Simulation summary

ZrSe2 (zirconium selenide), atomically thin sheet | HSEsol | ionization potential 6.06 eV
Y6NiI10 in P-1, +1.5% uniaxial strain along [001] | PET-OMat-S (machine-learned potential) | volume 38.9 Å³/atom [experiment: unstrained Y6NiI10 (P-1): volume = 36.06 Å³/atom (293 K, diffraction)]
stishovite (SiO2) | DFT (LDA) | formation energy -3.16 eV/atom [experiment: formation enthalpy = -874.4 kJ/mol (stishovite, 298 K)]
ZrCoAs in F-43m | DFT-r2SCAN | volume 16.3 Å³/atom
YP (yttrium phosphide) in Fm-3m, #225, in the YAs lattice | MACE-MPA-0 (machine-learned potential) | shear modulus (Hill average) 49.93 GPa | Young's modulus (Hill average) 115.9 GPa | elastic constant C11 132.7 GPa | elastic constant C12 18.94 GPa | elastic constant C44 45.75 GPa
ordered AgCl0.5Br0.5 in P4/nmm, #129 | GFN1-xTB (tight binding) (remark: without LO-TO splitting) | highest zone-center phonon 200 cm-1
K2LiBiCl6 (potassium lithium bismuth chloride) in P4/mmm, #123 | HSE06@PBE | computed smallest direct gap 2.170 eV
cubic ZrO2 in Fm-3m | MS2 | hole mass (harmonic mean over directions) 0.702 m_e